Calculated properties

[DFT-PBE] beta-KSiH3: volume = 16.5 Å³/atom; vs observed: volume = 16.26 Å³/atom (diffraction)
[r²SCAN+U] orthorhombic In1 Ni1 O3 (space group Cmcm): volume = 11.2 Å³/atom
[DFT-PBE] hexagonal Al2 Ir1 (space group P6422): volume = 14.4 Å³/atom
[DFT (r2SCAN)] TaVBe4 (space group P-6m2): volume = 10.6 Å³/atom
[DFT-PBE] trigonal C1 Dy2 I2 (space group P-3m1): volume = 29.8 Å³/atom
[DFT (r2SCAN)] orthorhombic Au3 Zr1 (space group Pmmn): volume = 18.3 Å³/atom
[r²SCAN+rVV10] tetragonal F4 Fe1 Li1 (space group I41md): volume = 10.5 Å³/atom
[r²SCAN+U] tetragonal F6 Mo1 Na1 Rb2 (space group P4/mmm): volume = 16.1 Å³/atom; vs observed: F6 Mo1 Na1 Rb2 (Fm-3m): volume = 16.08 Å³/atom (diffraction)
[DFT (r2SCAN)] rhombohedral As3 Co2 S3 (space group R3): volume = 16.6 Å³/atom
[DFT-PBE] LiMn6Ge4Si2 (space group P6/mmm): volume = 13.8 Å³/atom
[DFT (r2SCAN)] trigonal Bi3 O8 Rb3 (space group P-3m1): volume = 19.7 Å³/atom
[r²SCAN+rVV10] TlC4F (space group P1): volume = 14.0 Å³/atom
[DFT (r2SCAN)] monoclinic Ag1 As1 Se2 (space group P2/c): volume = 28.9 Å³/atom; vs observed: Ag1 As1 Se2 (R-3m): volume = 22.54 Å³/atom (diffraction)
[DFT (r2SCAN)] tetragonal Fe2B (space group I4/mcm): volume = 9.2 Å³/atom; vs observed: volume = 9.24 Å³/atom (diffraction)
[DFT (r2SCAN)] cubic Al1 Fe1 Mn1 Ti1 (space group F-43m): volume = 13.8 Å³/atom
[r²SCAN+rVV10] cubic Cu2Te: volume = 18.8 Å³/atom
[DFT-PBE] orthorhombic B3 Cr1 Ta1 (space group Cmcm), no spin: volume = 9.0 Å³/atom
[r²SCAN+D4] orthorhombic Br2 I1 P1 (space group Pnma): volume = 35.4 Å³/atom
[DFT (r2SCAN)] orthorhombic Co1 Na2 O3 (space group Fddd): volume = 9.9 Å³/atom
[r²SCAN+rVV10] rhombohedral I6 Li3 Y1 (space group R-3): volume = 32.8 Å³/atom
[DFT-PBE] orthorhombic Cs5 Cu2 F8 (space group Immm): volume = 27.8 Å³/atom
[DFT (r2SCAN)] orthorhombic Pt1 Y1 Zn2 (space group Cmcm): volume = 18.3 Å³/atom
[DFT (r2SCAN)] Yb3SnN (space group Pm-3m): volume = 21.8 Å³/atom
[hybrid DFT (HSE06)] stannite Cu2HgSnSe4 (space group I-42m): volume = 24.9 Å³/atom; vs observed: volume = 24.25 Å³/atom (diffraction)
[hybrid DFT (HSE06)] monoclinic AlNbO4 (space group C2/m): volume = 11.7 Å³/atom
[DFT (r2SCAN)] hexagonal Fe4 Hf1 Sc1 (space group P63mc): volume = 14.6 Å³/atom
[DFT (r2SCAN)] tetragonal Br1 Gd4 O4 Tl1 (space group P42/mmc): volume = 19.9 Å³/atom
[DFT-PBE] cubic Hf1 Ru1 Te1 (space group F-43m): volume = 20.8 Å³/atom
[r²SCAN+U] rhombohedral Ni2 O6 Rh1 Ti1 (space group R3): volume = 10.1 Å³/atom
[r²SCAN+rVV10] cubic I6 Re1 Tl2 (space group Fm-3m): volume = 37.4 Å³/atom
[r²SCANh] K3Na(NO3)4 (space group R3): volume = 14.3 Å³/atom
[r²SCAN+U] triclinic Co1 Cr5 O9 (space group P-1): volume = 9.5 Å³/atom